formula; symmetry; case; method; remark; result; experiment
AgGaP2S6; C2; -; PBEsol+D3(BJ); -; hole eff. mass (directional harmonic avg.) 0.844 m₀; -
Cd2SnPbP4; I-4; -; MS1; -; formation energy 0.01 eV atom⁻¹; -
RuPt; P4/nmm; -; vdW-DF3-opt2; -; N(E) within ~0.4 eV of E_F 0.928 states/eV per atom; -
Zr2RuPd; P4/mmm; (110)-oriented surface, 4.6 Å film; r²SCAN; -; N(E) within ~0.2 eV of E_F 0.667 states/eV per atom; -
RuCo3Ge3Si; R3; neutral antisite germanium on the ruthenium sublattice (Ge(Ru)), 32-atom cell, from the pure elements; SevenNet-0 (machine-learned potential); -; defect formation energy 2.08 eV; -
MnFe5Co6; Immm; -; r2SCAN+rVV10; -; "N(E) within ~0.4 eV of E_F 0.259 states/eV per atom; spin polarization ratio near the Fermi energy 5.89 %; maximum local spin moment 3.441 μB"; -
CaAlF6; Fm-3m; neutral Ca-on-Al antisite, 32-atom cell, from the pure elements; SevenNet-0 (machine-learned potential); -; defect formation energy 5.54 eV; -
YAgZrS4; Imma; -; HSE06; -; "length of lattice vector a 7.608 Å; cell length b 7.905 Å; lattice parameter c 11.03 Å; density 4.167 g/cm3; avg. NN distance r_NN 2.581 Å; mean nearest-neighbour (NN) distance of zirconium for a coordination number of 6 2.577 Å"; -
CrWN2; Cm; hydrogen substitutional on nitrogen (H(N)) (site 2 of 2), 1 in 16; GGA-PBEsol; -; "N(E) within ~0.4 eV of E_F 0.466 states/eV per atom; spin polarization ratio near the Fermi energy 0.37 %; total magnetization of the cell 1.191 μB; maximum local spin moment 2.060 μB"; -
Ca2Zn7Ga; P-4m2; neutral zinc vacancy (V(Zn)) (site 1 of 5), 30-atom cell, from the pure elements; HSE06; doubtful: it includes the strain energy of another functional's geometry; defect formation energy 0.55 eV; -
CuAgB2C8N8; F-43m; -; SevenNet-l3i5 (machine-learned potential); doubtful: the cell and its end members may not have kept one structure; ΔE_mix vs. P-43m CuBC4N4 and P-43m AgBC4N4 22.83 meV/atom; -
In8P4As3Sb; P3m1; sulfur substitutional on arsenic (S(As)) (site 3 of 3), 1 in 9; r²SCAN; -; "length of lattice vector a 4.288 Å; lattice parameter c 28.06 Å; average bond length at the dopant site (4 nearest neighbors) 2.662 Å; per-atom volume change ΔV/V_0 0.142 %"; -
double perovskite Sr2CoTeO6; -; nickel substitutional on cobalt (Ni(Co)), 1 in 4; r²SCAN; -; "length of lattice vector a 5.638 Å; cell length b 5.606 Å; lattice parameter c 9.720 Å; average bond length at the dopant site (6 nearest neighbors) 2.080 Å; per-atom volume change ΔV/V_0 -0.376 %"; -
Cd2HgTe3; Cm; -; HSE06; -; "calculated largest E_g near the Fermi energy 1.017 eV; calculated HOMO-LUMO gap 1.017 eV"; -
Co3Pd2Ni3; R3m; (11-20) surface, 6.4 Å film; r2SCAN+rVV10; -; magnetic moment per atom 1.12 μ_B/atom; -
In2AlSb3; Pmmn; (010)-oriented surface, 11.7 Å film; HISS; -; calculated VBM–CBM gap 0.00 eV; -
Be2ZnSe3; Cc; (010)-oriented surface, 16.9 Å film; r²SCAN; -; IP 6.08 eV; -
Sn2PtS6; C2/m; -; HSE06+D3; doubtful; hole eff. mass (directional harmonic avg.) 1.102 m₀; -
1T-NbSe2; -; strontium substitutional on niobium (Sr(Nb)), 1 in 9; BEEF-vdW; doubtful: it includes the strain energy of another functional's geometry; ΔE_sub 0.45 eV; -
BaCaRh6Ge4; P6/mmm; -; GGA-PBEsol; -; formation energy -0.69 eV atom⁻¹; -
FeRh3Al2; P4/mmm; manganese substitutional on iron (Mn(Fe)), 1 in 4; r²SCAN; -; "N(E) within ~0.4 eV of E_F 0.324 states/eV per atom; spin polarization ratio near the Fermi energy -32.19 %; total magnetization of the cell 18.16 μB; maximum local spin moment 4.055 μB"; -
In4GaAl3N8; Pm; neutral aluminum interstitial (Al(i)), 32-atom cell; HSE06; -; "calculated largest E_g near the Fermi energy 1.594 eV; calculated HOMO-LUMO gap 0.000 eV"; -
CaNb3O8; Cm; -; GGA-PBEsol; -; N(E) within ~0.4 eV of E_F 0.259 states/eV per atom; -
Ga8Al3; C2/m; (100) surface, 4.3 Å film; r2SCAN+SOC; doubtful; N(E) within ~0.2 eV of E_F 0.445 states/eV per atom; -
CoCu4; -; thin film exposing the (0001) face, about 10 Å thick ({111} on the underlying cubic axes); HSE06; -; calculated VBM–CBM gap 0.00 eV; -
YSc2S3; P-3m1; -; MACE-MPA-0 (machine-learned potential); -; formation energy -1.91 eV atom⁻¹; -
Sr2Pd4ZnP3; P-4m2; -; GGA-PBEsol; -; N(E) within ~0.4 eV of E_F 0.468 states/eV per atom; -
Mg4Hf4Cu3AgIn4; P-43m; -; r²SCAN; -; formation energy -0.06 eV atom⁻¹; -
Fe8Ga; I4/mmm; -; GGA-PBEsol; -; "elastic tensor component C13 148.5 GPa; elastic tensor component C33 287.9 GPa; elastic tensor component C44 142.2 GPa; maximum local spin moment 2.176 μB; Poisson's ratio (Voigt–Reuss–Hill average) 0.279; polycrystalline longitudinal elastic wave velocity v_l 6.065 km s⁻¹"; -
LiCl; -; (110) film, about 12 Å thick, with Na for the outermost Li; N12-SX; -; electron affinity 1.68 eV; -
HgS; Pnma; -; PET-OMat-S+D3(BJ) (machine-learned potential); -; volume 24.4 Å³/atom; HgS (F-43m): volume = 25.05 Å³/atom (diffraction)
MnSeF; P3m1; 2D sheet, 3 layers; r²SCAN; doubtful; work function Φ 5.60 eV; -